Calculated properties

## rhombohedral InNaS2 (space group No. 166)
MACE-MPA-0 (machine-learned potential) results
mean atomic volume: 21.5 A^3/atom
experiment: volume = 20.76 Å³/atom (diffraction)

## BaCo2As2 (space group I4/mmm)
MACE-MPA-0 (machine-learned potential) results
mean atomic volume: 20.2 A^3/atom